Simulation summary

At the PBEsol level, cubic NbCo2Pb (Fm-3m) (remark: without LO-TO splitting) shows a highest Γ-point phonon frequency of 173 1/cm. At the PBEsol level, monoclinic Ti6Si2BC (C2/m) (biaxially strained by -1% in the (001) plane) shows an atomic volume of 13.4 Å3/atom. At the PET-MAD-S 1.6 (machine-learned potential) level, rhombohedral MgCd3S2Se2 (R3m) shows an atomic volume of 20.9 Å3/atom. At the PBEsol level, orthorhombic Hf2NbIn (Cmcm) shows an incompressibility of 126 GPa. According to SCAN+rVV10, monoclinic Y6As5S (C2/m) (biaxially strained by +2% in the (001) plane) has a density of electronic states g(E) within roughly 0.4 eV on either side of the Fermi level of 0.168 states/eV per atom. According to PBEsol, orthorhombic InAl2Sb3 (Imm2) has an atomic volume of 31.0 Å3/atom. At the HSE06 level, palmierite-type strontium orthovanadate (biaxially strained by +2% in the (10-10) plane) shows a theoretical direct band gap of 5.517 eV, an elastic strain energy of 5.199 meV atom⁻¹ and a mean biaxial stress (tension positive) of 2.944 GPa. In experiments on unstrained Sr3V2O8 (rhombohedral, R-3m), the optical gap is 3.85 eV (fundamental absorption boundary, optical absorption). According to PBEsol, monoclinic lanthanum oxyorthosilicate (C2/c) (biaxially strained by -1.5% in the (001) plane) has a theoretical Eg of 4.04 eV. As measured, La2SiO5 (P21/c) has an optical gap of 4.94 eV (undoped, indirect Tauc plot, diffuse reflectance). According to HSE06, monoclinic Na2ScSbTe4 (P2/m) has a CBM effective mass of 0.19 m0. At the PET-OMAD-S (machine-learned potential) level, tetragonal MgCdSn2Sb4 (I-4) shows a modulus of rigidity (Hill average) of 20.09 GPa, a Hill Young's modulus EH of 52.26 GPa, an elastic constant C11 of 62.64 GPa, an elastic constant C12 of 35.45 GPa, an elastic constant C13 of 34.31 GPa and an elastic constant C33 of 59.40 GPa. According to PBEsol, tetragonal TiCo4Ir3 (I4/mmm) (at 9 GPa) has a density of electronic states g(E) within roughly 0.2 eV on either side of the Fermi level of 1.713 states/eV per atom, an electron spin polarization in an energy window around EF of -40.59 % and a maximum site-projected spin moment of 1.227 μB. At the LDA level, orthorhombic ZrSPo (Pnma) shows an atomic volume of 25.9 Å3/atom. According to BEEF-vdW, HoTeH (P-6m2) (remark: not the ground state) has a net magnetization of 1.25 μ_B/atom. At the OFR2 level, monoclinic MgTaO2 (C2/m) shows a density of electronic states g(E) within roughly 0.2 eV on either side of the Fermi level of 0.210 states/eV per atom and a Fermi velocity averaged over the Fermi surface of 6.887 10⁵ m/s. At the PBEsol level, rhombohedral CdTlSbS (R3m) shows a theoretical Eg of 0.00 eV. At the PBEsol level, A-type yttrium(III) oxide (P-3m1) shows an atomic volume of 13.3 Å3/atom. As measured, Y2O3 (Ia-3) has a volume of 14.89 Å³/atom (diffraction). According to r2SCAN, triclinic InGaB2As4 (P1) has a unit-cell parameter a of 7.653 Å, a b of 7.654 Å, a lattice parameter c of 8.292 Å, a density of 5.479 g cm⁻³, a mean nearest-neighbour (NN) spacing of 2.244 Å and a minimum distance from In to its nearest neighbors of 2.526 Å. At the MACE-MPA-0 (machine-learned potential) level, Ta12Os3Ru (I4/mmm) shows an atomic volume of 17.1 Å3/atom. According to PBEsol, SrRuS3 (Pnma) has an atomic volume of 19.1 Å3/atom. According to MACE-MPA-0 (machine-learned potential), orthorhombic CoCu4Al7 (Cmm2) has a lowest Γ-point phonon frequency excluding acoustic modes (imaginary reported as negative) of -68.61 1/cm. According to r2SCAN, GeSi2O6 (C222) (+1.6% biaxial strain in the (001) plane, other dimensions held) has a mean nearest-neighbour (NN) spacing of 1.634 Å, a minimum distance from Si to its nearest neighbors of 1.620 Å and a largest Si–ligand distance in the first coordination shell of 1.622 Å. According to DSH, tetragonal Rb2GeClBr5 (I4mm) (biaxially strained by +1.6% in the (001) plane) has a theoretical Eg of 3.70 eV. According to PBEsol, tetragonal La2MnPt3As4 (P-4m2) (ferromagnetic configuration) has a density of electronic states g(E) within roughly 0.4 eV on either side of the Fermi level of 0.507 states/eV per atom, an electron spin polarization in an energy window around EF of -33.07 % and a maximum site-projected spin moment of 3.381 μB. At the LDA level, rhombohedral La2NiVO6 (R-3) (at 3 GPa) shows a net magnetization of 0.10 μ_B/atom.